Simulation summary

At the a learned potential, Reuss's bound at 300 K, on a structure that the potential relaxed and DFT didn't level, LaSe [Fm-3m] shows a KR (300 K, MLIP) of 78.5 GPa. Experiment gives LaSe (Fm-3m) a bulk modulus of 74 GPa (powder, synchrotron X-ray diffraction in a diamond anvil cell).

At the a learned potential, Reuss's bound at 300 K, on a structure that the potential relaxed and DFT didn't level, La3Co8 [Im-3m] shows a KR (300 K, MLIP) of 84.4 GPa.

According to a learned potential, Reuss's bound at 300 K, on a structure that the potential relaxed and DFT didn't, TaIrSi [Pnma, No. 62] has a KR (300 K, MLIP) of 265.2 GPa.

According to a learned potential, Reuss's bound at 300 K, on a structure that the potential relaxed and DFT didn't, HfTaCo [Fmmm] has a KR (300 K, MLIP) of 167.0 GPa.

According to a learned potential, Reuss's bound at 300 K, on a structure that the potential relaxed and DFT didn't, Ba4Re6O19 [I23] has a KR (300 K, MLIP) of 127.6 GPa.

At the a learned potential, Reuss's bound at 300 K, on a structure that the potential relaxed and DFT didn't level, NiS [Pm-3m] shows a KR (300 K, MLIP) of 99.5 GPa. Experiment gives NiS (NiAs type, P63/mmc) a bulk modulus of 156 GPa (isothermal, powder XRD).

At the a learned potential, Reuss's bound at 300 K, on a structure that the potential relaxed and DFT didn't level, NaBiNiO₄ [Pmc2₁, No. 26] shows a KR (300 K, MLIP) of 111.1 GPa.

At the a learned potential, Reuss's bound at 300 K, on a structure that the potential relaxed and DFT didn't level, TaNbN₂ [P6̄m2, No. 187] shows a KR (300 K, MLIP) of 342.4 GPa.

At the a learned potential, Reuss's bound at 300 K, on a structure that the potential relaxed and DFT didn't level, TaRe₄Al₄ [I4/mmm, No. 139] shows a KR (300 K, MLIP) of 218.1 GPa.

According to a learned potential, Reuss's bound at 300 K, on a structure that the potential relaxed and DFT didn't, BaLa₂ZnO₅ [I4/mcm, No. 140] has a KR (300 K, MLIP) of 116.0 GPa.

At the a learned potential, Reuss's bound at 300 K, on a structure that the potential relaxed and DFT didn't level, ReIrSi₄ [Cmce, No. 64] shows a KR (300 K, MLIP) of 186.1 GPa.